Calculations on Ga₃AlSb₄ (P3m1, No. 156) with GGA-PBE yield a mean atomic volume of 30 A^3/atom. Calculations on 2H-silver gallium oxide (P6₃/mmc, No. 194) with LDA yield a crystal density of 7.532 g/cm^3, an avg. NN distance rNN of 1.997 angstrom, a lattice parameter along the a axis of 2.955 angstrom, a c-axis length of 12.22 angstrom and a mean Ag-site bond distance (CN = 2) of 2.054 angstrom. Calculations on Hf₂SnGeO₈ (Immm, No. 71) with SevenNet-l3i5+D3(BJ) (machine-learned potential) (remark: without LO-TO splitting) yield an ω_max(Γ) of 772 1/cm. With AM05, we obtain for NbNO (I4₁md, No. 109) (under biaxial strain of +3% in the (001) plane) an energy relative to the unstrained structure of 26.10 meV atom⁻¹ and a mean biaxial stress (tension positive) of 10.57 GPa. With GGA-PBE, we obtain for ZrVH₄ (R3̄m, No. 166) (remark: doubtful) a total magnetic moment per atom of 0.2 μB/atom. Calculations on Cd3BN3 (P4/mmm) with r²SCAN (remark: doubtful: it includes the strain energy of another functional's geometry) yield a formation energy from the elements of 0.1 eV per atom. With vdW-DF-cx, we obtain for HfWMo₂N₄ (P2/m, No. 10) (under biaxial strain of +1% in the (100) plane) an average DOS within approximately ±0.2 eV of the Fermi level of 0.446 states/eV per atom. With PET-OMat-S (machine-learned potential), we obtain for Co₃InO₆ (R3, No. 146) a bulk modulus B of 190 GPa. With GGA-PBEsol, we obtain for FeB-type titanium monosilicide (Pnma, No. 62) (uniaxial strain ∥ [010]: +0.5%) a maximum distance from Si to its first-shell neighbors of 2.736 angstrom and an average strain perpendicular to the loading direction of -0.145 %. Calculations on GeSi₃C₃Sn (Pm, No. 6) with PW91 yield a computed E_gap of 0.0 eV. With LAK, we obtain for BaSrZrTiO6 (P42/m) (remark: doubtful: it includes the strain energy of another functional's geometry) an energy relative to the ordered I4̄ structure of -3.406 meV atom⁻¹. Calculations on rutile WO2 (P42/mnm) with MS2 yield an average DOS within approximately ±0.2 eV of the Fermi level of 0.289 states/eV per atom. With LDA (VWN), we obtain for BaAlSiH (P3m1, No. 156) (ε_biax = +1% in the (0001) plane, all other strains zero) a conduction-band effective mass of 0.32 mₑ. With GGA-PBE, we obtain for CdP₄ (cadmium tetraphosphide) (P2₁/c, No. 14) (uniaxial [001] strain of +2.25%, laterally clamped) (remark: doubtful: it includes the strain energy of another functional's geometry) an energy relative to the unstrained structure of -5.182 meV atom⁻¹. With LDA, we obtain for CdSnSSe (P4/mmm, No. 123) (at a pressure of 3 GPa) a mean atomic volume of 22 A^3/atom. Calculations on NbOsO₄ (Cmmm, No. 65) (uniaxial strain ∥ [100]: +1%) with BLYP yield an average DOS within approximately ±0.2 eV of the Fermi level of 0.511 states/eV per atom. With PET-MAD-S 1.6 (machine-learned potential), we obtain for YN (P63/mmc) (started as NiAs type) a formation energy from the elements of -1.6 eV per atom. Experimentally, YN (fcc, Fm-3m) has a formation enthalpy of -71.5 kcal/mol (298 K). Calculations on In₈TeSeS₆ (Cm, No. 8) (under biaxial strain of -1.5% in the (010) plane) with HSE06@PBE yield a computed E_gap of 1.8 eV. Calculations on GeSiN₂O (Cm, No. 8) (uniaxial strain ∥ [001]: -2.4%) with GGA-PBEsol yield a lattice parameter along the a axis of 5.649 angstrom, a cell length b of 9.146 angstrom, a c-axis length of 4.874 angstrom, a crystal density of 3.818 g/cm^3, an avg. NN distance rNN of 1.709 angstrom and a smallest first-neighbour distance of silicon of 1.638 angstrom. Calculations on LiCa₂Mg (Fm3̄m, No. 225) (under biaxial strain of -1.5% in the (001) plane) with GGA-PBEsol yield an average DOS within approximately ±0.2 eV of the Fermi level of 1.081 states/eV per atom and a Fermi velocity averaged over the Fermi surface of 4.277 10⁵ m/s. With PBE+D3, we obtain for Zn (P6/mmm) an average DOS within approximately ±0.2 eV of the Fermi level of 0.312 states/eV per atom and a Fermi velocity averaged over the Fermi surface of 12.57 10⁵ m/s. Calculations on a 2D form of Sb₂Te₃ (antimony telluride) (both in-plane lattice constants changed by -1.5%) with HSE yield an ionization potential (IP) of 4.9 eV. Calculations on Co₆TiSiGe₅ (P6mm, No. 183) (uniaxial strain ∥ [0001]: +1.5%) with GGA-PBE yield an average DOS within approximately ±0.4 eV of the Fermi level of 0.761 states/eV per atom, a largest local magnetic moment (spin contribution) of 0.000 μ_B and a spin polarization near the Fermi level of -1.39 %. With GGA-PBE, we obtain for K₂AuP (Cmcm, No. 63) a lattice parameter along the a axis of 9.904 angstrom, a cell length b of 7.384 angstrom, a c-axis length of 6.377 angstrom, a crystal density of 4.360 g/cm^3 and an avg. NN distance rNN of 2.865 angstrom. Measurements on it find a = 9.787, b = 7.395, c = 6.168 Å (diffraction, on the paper's own axes).